First-principles data

compound, space group, case, method, remark, result, measured
B2 IrAl, -, -, PBE, -, ⟨v_F⟩ 4.395 10⁵ m/s; VRH shear modulus G 89.01 GPa; Hill Young's modulus E_H 236.6 GPa; C11 300.0 GPa; C12 195.6 GPa; C44 127.2 GPa, -
IrAuAg₂, Pmm2, -, LAK, doubtful, ⟨v_F⟩ 4.287 10⁵ m/s, -
Au₃Cd, Pm3̄m, at 6 GPa, PBE, doubtful, ⟨v_F⟩ 11.23 10⁵ m/s, -
infinite-layer SrCuO₂, P4/mmm, -, LDA, -, ⟨v_F⟩ 6.820 10⁵ m/s, -
TiNb₃, P2/m, on the lattice of HfNb3, PBE, doubtful, ⟨v_F⟩ 2.989 10⁵ m/s, -
LiCdAuSn, F4̄3m, on the lattice of LiInAuSn, LDA, doubtful, ⟨v_F⟩ 9.991 10⁵ m/s, -
RuSi₂, P6/mmm, -, SCAN, doubtful, ⟨v_F⟩ 5.339 10⁵ m/s, -
InBSb2, R3m, -, r2SCAN+D4, doubtful, ⟨v_F⟩ 4.375 10⁵ m/s, -
ZrN, P63/mmc, +1.5% uniaxial strain along [11-20], LDA, doubtful, ⟨v_F⟩ 4.726 10⁵ m/s, -
α-Zr, P6₃/mmc, "+3% biaxial strain in the (10-10) plane, other dimensions held", r2SCAN, doubtful, ⟨v_F⟩ 3.296 10⁵ m/s, -
Ag₃Pt, Pm3̄m, +2.25% biaxial strain in the (001) plane, MS2, -, ⟨v_F⟩ 8.584 10⁵ m/s, -
rock-salt CdSe, -, +3.6% uniaxial strain along [111], PBE, -, ⟨v_F⟩ 4.242 10⁵ m/s; strain energy per atom 5.758 meV/atom; uniaxial stress σ (positive in tension) 2.372 GPa, -
TiNbRu₂, Fm3̄m, -, r2SCAN, -, ⟨v_F⟩ 3.532 10⁵ m/s, -
MnTe, P6₃/mmc, -1.5% biaxial strain in the (0001) plane, AM05, -, ⟨v_F⟩ 3.289 10⁵ m/s; maximum site-projected spin moment 3.735 μB; strain energy per atom 2.187 meV/atom; mean in-plane stress σ_∥ (positive = tensile) -1.146 GPa, "MnTe (P63/mmc): ordered moment = 4.62 μB (for Mn, at 2 K, by neutron diffraction, on a single crystal)"
TaN, P6₃mc, -, SCAN, doubtful, ⟨v_F⟩ 3.001 10⁵ m/s, -
PtAu, P6̄m2, +0.75% biaxial strain in the (0001) plane, revPBE, -, ⟨v_F⟩ 6.755 10⁵ m/s; strain energy per atom 1.551 meV/atom; mean in-plane stress σ_∥ (positive = tensile) 2.095 GPa, -